Simulation summary

InAl2N3 in Cmc21, no. 36 by r2SCAN => electron effective mass 0.28 electron masses
Ga2GeO5 in Pnnm, no. 58 by r2SCAN, without spin-orbit coupling, over all directions => electron effective mass 0.32 electron masses
wurtzite indium(III) phosphide in P63mc, no. 186 by r2SCAN+rVV10 => electron effective mass 0.09 electron masses; vs experiment: InP (P63mc): electron mass 0.078 m_e (nanostructure, along c, magneto-photoluminescence up to 29 T)
YCuTe2 in P3m1, no. 156 by r2SCAN+rVV10 => electron effective mass 0.56 electron masses